Ga2PAs (Pmn21)
functional: DFT (PBEsol)
bulk modulus: 77 GPa

Li2AgSn (Fm-3m)
functional: DFT (r2SCAN)
volume: 17.1 Å³ per atom
experimental value: volume = 17.68 Å³/atom (diffraction)